| compound | symmetry | case | method | remark | ω_max(Γ) [cm-1] | experiment |
|---|---|---|---|---|---|---|
| TaNiGeSi | Pm | - | PET-OMat-S (machine-learned potential) | without LO-TO splitting | 370 | - |
| B2 CoFe | - | - | GGA-PBEsol | without LO-TO splitting | 248 | - |
| tetragonal Sr2TiNbO6 | P4/mmm | - | MACE-MPA-0 (machine-learned potential) | without LO-TO splitting | 643 | - |
| tetragonal HfTiZr2O8 | I-42m | +2.25% biaxial strain parallel to (001) | GGA-PBEsol | without LO-TO splitting | 704 | - |
| rhombohedral SnGeSeTe | R3m | - | LDA | without LO-TO splitting | 173 | - |
| germanium monosulfide (GeS) | - | isolated sheet, +3% equibiaxial in-plane strain | GGA-PBE | without LO-TO splitting | 342 | - |
| orthorhombic Co3Ag | Pmmm | - | MACE-MPA-0 (machine-learned potential) | without LO-TO splitting | 208 | - |
| zinc-blende scandium nitride | - | pressure: 4.5 GPa | GGA-PBE | without LO-TO splitting | 508 | ScN (Fm-3m): highest zone-centre phonon = 340.7 cm⁻¹ (film, spectroscopic ellipsometry) |
| rhombohedral BaAl2SnO6 | R32 | - | rigid-ion Morse (force field) | without LO-TO splitting | 847 | - |
| rhombohedral Y2ScGaN4 | R3m | - | MACE-MPA-0 (machine-learned potential) | without LO-TO splitting | 567 | - |
| OsCoNiSi6 | P3m1 | - | MACE-MPA-0 (machine-learned potential) | without LO-TO splitting | 352 | - |
| K2SnO2 | Immm | - | MACE-MPA-0 (machine-learned potential) | without LO-TO splitting | 312 | - |